With PBEsol+DMFT, we obtain for Pd<sub>2</sub>PtCo<sub>3</sub> (100) in C2/m (16.4 Å film) a largest long-lived d-shell local moment in the paramagnetic state of 1.846 μ_B and an instantaneous d-shell moment (maximum over sites) of 1.963 μ_B.

With MEAM (force field), we obtain for the (001) surface of PtCu5 in P2/m (6.2 Å film) a γ<sub>surf</sub> of 1.1 J/m².

Calculations on a neutral Si-on-Ge antisite (next to 2 Ge and 2 Sn) in SnGe2Si4 in Imm2 (28-atom cell) with HSE06 yield a calculated largest energy gap near the Fermi level of 0.643 eV and a calculated gap between the highest occupied and lowest unoccupied levels of 0.643 eV.

Calculations on AlGa<sub>2</sub>AgLa in I-4m2 with SevenNet-0 (machine-learned potential) (remark: without LO-TO splitting) yield a highest phonon wavenumber at q = 0 (without LO–TO splitting) of 206 1/cm.

Calculations on a neutral H interstitial defect (H<sub>i</sub>) in CdAs<sub>2</sub> in P4<sub>1</sub>2<sub>1</sub>2 (24-atom cell) with r2SCAN yield a largest host-atom relaxation distance of 0.634 Å.

With PET-MAD-S 1.6 (machine-learned potential), we obtain for Mg at the Tl position (Mg<sub>Tl</sub>) in TlAgFr<sub>2</sub>I<sub>6</sub> in Fm-3m (1 in 4) a ΔE<sub>sub</sub> of -1.9 eV.

Calculations on a neutral missing Ga atom (V<sub>Ga</sub>) in Al<sub>2</sub>GaY in P4/mmm (32-atom cell, from the pure elements) with r2SCAN yield an energy of formation of 1.6 eV.

Calculations on ordered VCl<sub>1.5</sub>Br<sub>1.5</sub> in P-62m with HSE06+D3(BJ) yield a maximum local spin moment of 1.913 μ_B.

With r2SCAN+D3(BJ)-ATM, we obtain for the (100) surface of RbICl in P-1 (9.1 Å film) a γ<sub>surf</sub> of 0.2 J/m².

With PBEsol, we obtain for H at the O position (H<sub>O</sub>) (site 1 of 4) in TiBa<sub>2</sub>O<sub>4</sub> in P2<sub>1</sub>/c (1 in 16) a total spin moment m<sub>s</sub> of the cell of 1 μ_B and a maximum local spin moment of 0.310 μ_B.

With PBEsol+SOC, we obtain for CaIrO3 in R-3 an electronic density of states near the Fermi level (within about 0.2 eV) of 0.737 states/eV per atom, a maximum local spin moment of 0.272 μ_B and a magnitude of the largest atomic orbital magnetic moment of 0.127 μ_B.

Calculations on RhRu<sub>5</sub> (10-10) in R32 (4.0 Å film) with HISS yield an electronic density of states near the Fermi level (within about 0.2 eV) of 0.693 states/eV per atom.

With PBEsol, we obtain for a neutral In vacancy (site 2 of 2) in In3Ga2P5 in C2 (30-atom cell) a total spin moment m<sub>s</sub> of the cell of 1.031 μ_B and a maximum local spin moment of 0.140 μ_B.

Calculations on a neutral missing Ca atom (V<sub>Ca</sub>) in SnZn<sub>4</sub>Au<sub>3</sub>Ca<sub>2</sub> in P-4m2 (30-atom cell) with r2SCAN+rVV10 yield an electronic density of states near the Fermi level (within about 0.4 eV) of 0.372 states/eV per atom.

Calculations on Ti<sub>2</sub>HfTe<sub>6</sub> in P-31m with SCAN+rVV10 (remark: doubtful: it includes the strain energy of another functional's geometry) yield an E<sub>f</sub> of -0.8 eV atom⁻¹.

With mBEEF, we obtain for ZnHg<sub>2</sub>STe<sub>2</sub> (100) in I-4m2 (8.7 Å film) an ionization potential (IP) of 5.4 eV.

Experimentally, bulk ZrO2 (monoclinic, P21/c) has a smallest direct gap of 5.3 eV (electron energy loss spectroscopy). Calculations on ZrO<sub>2</sub> (010) in C2/m (11.8 Å film) with HSE06 yield a calculated minimum direct band gap of 5.418 eV.

With HSE06, we obtain for Al<sub>2</sub>BaS<sub>4</sub> in P4/nbm an E<sub>f</sub> of -1.7 eV atom⁻¹.

With PET-OMAD-S (machine-learned potential), we obtain for Al<sub>2</sub>PtBa (001) in Cmcm (3.7 Å film) a γ<sub>surf</sub> of 1.1 J/m².

With HSE06, we obtain for a neutral missing Ca atom (V<sub>Ca</sub>) (site 1 of 3) in Ga<sub>3</sub>Ca<sub>5</sub> in Fmmm (32-atom cell, Ga-rich) (remark: doubtful: it includes the strain energy of another functional's geometry) an energy of formation of 0.8 eV.

Calculations on GaIn<sub>5</sub>Se<sub>3</sub>S<sub>3</sub> in Cm with MACE-MPA-0+D3(BJ) (machine-learned potential) yield a volume per atom of 28 A^3/atom.

With PBEsol, we obtain for In<sub>3</sub>AuSr<sub>2</sub> in Cm an E<sub>f</sub> of -0.6 eV atom⁻¹.

With HSE03, we obtain for Ni<sub>2</sub>Ca (10-10) in P6<sub>3</sub>/mmc (8.6 Å film) an electronic density of states near the Fermi level (within about 0.2 eV) of 0.750 states/eV per atom.

Calculations on Pd<sub>2</sub>PtTe<sub>3</sub>Se<sub>3</sub> (11-20) in P3m1 (7.8 Å film) with WC (remark: doubtful: it includes the strain energy of another functional's geometry) yield a γ<sub>surf</sub> of 0.9 J/m².